DFT results

When LaYCu₂S₄ (No. 164) (under biaxial strain of +1.5% in the (112̄0) plane, other dimensions fixed) is calculated with M11, the calculated band gap is 7.7 eV.

When ThOsH6 (R-3m) is calculated with PBEsol, the static k value is 42.

When LaAgCdP₂ (No. 156) is calculated with PBEsol (remark: doubtful), the average high-frequency dielectric constant is 16.41 and the n_avg (long-wavelength limit, mean over directions) is 4.051.

We ran r2SCAN+rVV10 on FePd₂Cu (No. 123) (-0.75% uniaxial strain parallel to [001]) and found that its average volume per atom is 13 Å^3/atom.

When La4NiPt3Si4 (C2) is calculated with vdW-DF3-opt2, the average volume per atom is 22 Å^3/atom.

We ran r²SCAN on RbMg4P2Bi (R-3m) and found that its directionally averaged hole effective mass (harmonic mean) is 0.249 mₑ.

When calcite CaCO₃ ((101̄0)-plane biaxial strain: +2.25%) is calculated with PBEsol, the calculated Eg^dir is 5.034 eV.

When ScPtGa (P-62m) is calculated with LDA, the density of electronic states g(E) within roughly 0.2 eV on either side of the Fermi level is 0.656 states/eV per atom.

When NbTaAl6 (P4/mmm) is calculated with HISS (remark: doubtful: the average over energy may be far from the value at the Fermi level itself, and can even change the other way), the density of electronic states g(E) within roughly 0.2 eV on either side of the Fermi level is 0.080 states/eV per atom.

We ran MACE-MPA-0 (machine-learned potential) on LiZnPSe4 (I-4) and found that its elastic tensor component C44 is 13.42 GPa, its Poisson's ratio νH in the Hill approximation is 0.301, its aggregate compressional wave velocity VP is 3.084 km/s, its transverse sound velocity vt of the polycrystalline aggregate is 1.644 km/s and its Debye temperature ΘD from the average sound velocity is 184.5 K.

We ran PBEsol on YScIn₂N₄ (No. 12) ((001)-plane biaxial strain: -1.2%) and found that its calculated Eg^dir is 1.979 eV.

We ran PET-OMat-S (machine-learned potential) on Ta₅NbN₁₀ (No. 38) and found that its average volume per atom is 13 Å^3/atom.

When V₂TaSn (No. 63) is calculated with PBEsol, the density of electronic states g(E) within roughly 0.2 eV on either side of the Fermi level is 0.843 states/eV per atom.

We ran MACE-MPA-0 (machine-learned potential) on MgHg4Se5 (I-4) and found that its lowest ω_opt(Γ) (< 0 if imaginary) is 19.72 cm-1.

When Sn₇S₂SeTe₄ (No. 160) (lattice parameters set to Ge₇S₂SeTe₄ values) is calculated with r²SCAN, the avg. NN distance rNN is 2.912 Å and the average Sn-site bond length (first coordination sphere) is 2.932 Å.

We ran vdW-DF-cx on MgGeSe2 (P-3m1) (remark: without LO-TO splitting) and found that its highest optical phonon frequency at Γ is 283 cm-1.

We ran r²SCAN on KRbLaYTe4 (P2/m) and found that its calculated band gap is 1.8 eV.

We ran PBEsol+DMFT on TiCrN (P4/nmm) and found that its largest screened d-shell local moment in the paramagnetic phase is 0.246 Bohr magnetons, its largest equal-time local magnetic moment of any d shell is 1.952 Bohr magnetons and its quasiparticle mass enhancement 1/Z is 1.280.

When AlBN2 (R3m) (+1.5% uniaxial strain along [0001], other dimensions held) is calculated with r²SCAN, the avg. NN distance rNN is 1.664 Å, the d_min(Al–first shell) is 1.806 Å and the maximum distance from Al to its first-shell neighbors is 1.901 Å.

We ran r2SCAN+SOC on HfTa₅N₆ (No. 187) and found that its average volume per atom is 11 Å^3/atom.

We ran rMGGAC on Zn₄TeSe₃ (No. 221) and found that its calculated band gap is 0.0 eV.

We ran r²SCAN on Ga₅AsSb₄ (No. 8) and found that its directionally averaged hole effective mass (harmonic mean) is 0.060 mₑ.

We ran r²SCAN on PtAgCu2 (I4/mmm) and found that its E_form is -0.1 eV atom⁻¹.

When AuIn₂Sn₂Sb (No. 166) is calculated with LDA (remark: doubtful: it includes the strain energy of another functional's geometry), the E_form is 0.0 eV atom⁻¹.

We ran HSE06 on BaSrMgAs₂ (No. 36) and found that its calculated Eg^dir is 1.762 eV.

We ran PET-OMat-S (machine-learned potential) on K2Ca2PAs (P4mm) and found that its bulk elastic modulus is 23 GPa.

When Rb₄Li₂BiSb (No. 38) (-3% uniaxial strain parallel to [001]) is calculated with LDA, the calculated band gap is 0.5 eV.

We ran revM11 on w-BN (P63mc) (-1% biaxial strain in the (11-20) plane) and found that its calculated Eg^dir is 15.48 eV. In experiments on BN (hexagonal (h-BN), P63/mmc), the smallest direct gap is 6.45 eV (film, doped, 300 K, photocurrent excitation spectroscopy).

We ran r²SCAN on Ga3Al3P2As4 (P3m1) and found that its directionally averaged hole effective mass (harmonic mean) is 0.250 mₑ.

We ran HISS on AgInSn₂ (No. 123) ([100], [001] shear strain component = +6.75%) (remark: doubtful) and found that its strain energy is 3.374 meV per atom.

When Hg₂GeSiAs₄ (No. 82) (uniaxially strained by +2% along [001], zero transverse strain) is calculated with B1WC, the strain energy is 2.581 meV per atom and the uniaxial normal stress (compression negative) is 1.840 GPa.

When SrCaTi₂O₆ (No. 44) is calculated with PBEsol, the E_form is -3.2 eV atom⁻¹.